Computed values

| Crystal | Symmetry | Case | Method | Volume [Å³/atom] | experiment |
|---|---|---|---|---|---|
| Cd₄HgO₅ | C2/m, No. 12 | biaxial ε_∥ = +3.6%, (001) plane | r²SCAN | 14 | - |
| VCr₅ | Cmmm, No. 65 | - | PET-OMat-S (machine-learned potential) | 12 | - |
| MnCo | Pm-3m, No. 221 | uniaxial [001] strain of +4.5% | PBEsol | 11 | - |
| CsTaBr6 | C2/m | - | r²SCAN | 39 | - |
| orthorhombic perovskite MgGeO₃ | - | - | MACE-MPA-0 (machine-learned potential) | 10 | MgGeO3 (C2/c): volume 10.88 Å³/atom (293 K, diffraction) |
| TaVCo₂ | P2₁/m, No. 11 | at p = 8 GPa | PBEsol | 12 | - |
| SmAgO₃ | Pm-3m, No. 221 | - | PBEsol | 13 | - |
| η-AuSn₄ | Ccce, No. 68 | - | PBEsol | 25 | AuSn4 (Aea2): volume 24.84 Å³/atom (diffraction) |
| Sr2Au2Bi | Immm | - | PBEsol | 28 | - |
| SrPdS | I41md | - | vdW-DF2 | 24 | - |
| C4N5Se3 | P-1 | - | rVV10 | 15 | - |
| Mg₃Cd₂HgTe₆ | Cm, No. 8 | uniaxial [100] strain of -1.5% | r²SCAN | 34 | - |
| Ag₈CuIn₃ | P3m1, No. 156 | - | r2SCAN+SOC | 19 | - |
| TiGa₇ | Fm-3m, No. 225 | biaxial ε_∥ = +1%, (001) plane | HSEsol | 16 | - |
| Rb₂SiH₅F | I4mm, No. 107 | - | BEEF-vdW | 17 | - |
| Pt₇Al | Fm-3m, No. 225 | at p = 2 GPa | PBEsol | 15 | - |